Calculations on AlCCa3MgNO2(0001) surface (space group No. 160) with r2SCAN meta-GGA yield a specific surface energy of 1.08 J/m². Calculations on chalcopyrite magnesium silicon arsenide with HSE06 hybrid DFT yield a total magnetic moment per atom of 0.00 μB/atom. Calculations on LiOCN (lithium cyanate) (space group No. 160) with r2SCAN meta-GGA yield a volumetric mass density of 1.89 g/cc and an atomisation energy per atom of 5.28 eV per atom. Calculations on the (10-12) surface of V2MoC3 (space group P-6m2) with r2SCAN meta-GGA yield a specific surface energy of 2.46 J/m². Calculations on Be3Te5 (space group P42/mmc) with r2SCAN+rVV10 yield a computed minimum direct band gap of 1.06 eV. Calculations on BrF2V (space group No. 12) (temperature: 300) with Boltzmann equation in r2SCAN+U+rVV10 (remark: without scattering by spins) yield an average lattice thermal conductivity at 300 K from the Boltzmann transport equation with r2SCAN+U of 5.81 W/m-K, a lattice thermal conductivity along the least conductive direction at 300 K (BTE, r2SCAN+U) of 1.28 W/m-K and a lattice thermal conductivity anisotropy ratio κ_max/κ_min at 300 K (dispersion-corrected r2SCAN+U) of 6.4. Measurements on AgY (Pm-3m) find a formation enthalpy of -53.6 kJ/mol. With r2SCAN meta-GGA, we obtain for AgY (space group No. 63) a ΔH_f of -0.30 eV per atom. With r2SCAN meta-GGA, we obtain for TeO2 (tellurium dioxide) (space group No. 154) a total magnetic moment per atom of 0.00 μB/atom. Calculations on ordered Hg0.5Cd0.5O (space group No. 12) with r2SCAN meta-GGA yield an optical dielectric constant calculated with r2SCAN of 5.46. Calculations on β-mercuric sulfide with r2SCAN with spin-orbit coupling yield a signed inversion gap at the r2SCAN level (positive if normal, negative if inverted) of -0.27 eV. With ensemble Monte Carlo (on r2SCAN's valleys corrected by HSE06), we obtain for Ge2Li2S5 (space group No. 25) (bands: hse06, direction: fastest, kelvin: 300, field: 100, length: 50) an electron v_d,max of 1.86 10⁷ cm/s, an electron drift velocity at 100 kV/cm of 1.25 10⁷ cm/s, a mean electron energy ⟨E⟩ (F = 100 kV/cm) of 0.060 eV and a mean electron velocity over the first 50 nm of travel (E = 100 kV/cm) of 1.19 10⁷ cm/s. Calculations on the (102) surface of LuCuZnAs2 (space group Pnma) with r2SCAN meta-GGA yield a specific surface energy of 0.76 J/m². Calculations on ErNbRu2(311) surface (space group No. 225) with r2SCAN meta-GGA yield a workfunction of 3.34 eV. With r2SCAN meta-GGA, we obtain for AlB6Be (space group No. 64) a ΔH_f of 0.14 eV per atom. With the bands' velocities (r2SCAN, with PBEsol's spin-orbit correction), we obtain for P2TeY3 (space group No. 164) (spin-orbit: if heavy) an intraband plasma energy at the r2SCAN level of 3.39 eV. Calculations on TiTa3N4 (space group P-6m2) with DFT (PBEsol) yield a total magnetic moment per atom of 0.00 μB/atom. Calculations on B2O6V3 (space group No. 58) with r2SCAN+U yield a volumetric mass density of 4.10 g/cc and an energy relative to competing phases of 16 meV atom⁻¹. Measurements on ZrI2 (Pmn21) find a band gap of 0.1 eV (β (WTe2 type), approximate, electrical). Calculations on beta-zirconium diiodide with HSE06 hybrid DFT yield a computed minimum direct band gap of 0.82 eV. With r2SCAN meta-GGA, we obtain for NaMg5CdInO8 (space group P1) a volumetric mass density of 4.98 g/cc, an energy relative to competing phases of 70 meV atom⁻¹ and an atomisation energy per atom of 4.66 eV per atom. Calculations on CrLi6Mg3O12Si2 (space group No. 1) with r2SCAN+U, with HSE06's ε∞ yield a largest g_33 over all crystal orientations of 171.4 mV m/N, a max. k_t² of 14.1 %, a max. thickness-shear k² of 17.2 % and a maximum piezoelectric energy-harvesting FOM (e31,f)²/(ε_0ε_r) of 13.2 GPa. Calculations on MgAl2Te4 (space group I-4) with HSEsol yield a computed minimum direct band gap of 2.87 eV, a computed electronic band gap E_g with SOC included of 2.58 eV, a volumetric mass density of 4.40 g/cc and an energy relative to competing phases of -16 meV atom⁻¹. With r2SCAN meta-GGA, we obtain for Co4Ga3Ta (space group No. 123) a modulus of rigidity of 92 GPa and a Young's modulus E of 236 GPa. With r2SCAN meta-GGA, we obtain for CaTeO3 (calcium tellurite) (space group No. 186) a bulk elastic modulus of 55 GPa. Calculations on Al4MgS7 (space group No. 216) with r2SCAN meta-GGA yield a modulus of rigidity of 27 GPa and a Young's modulus E of 70 GPa.